First-principles data

1. C14H16Cl2N2O6 in P-1: r2SCAN+D3(BJ) volume 9.4 Å³/atom; vs measured: volume = 9.91 Å³/atom (180 K, diffraction)
2. tetragonal AgCu2I4 in P-42m: optB86b-vdW density of states within about 0.2 eV of the Fermi level 0.774 states/eV per atom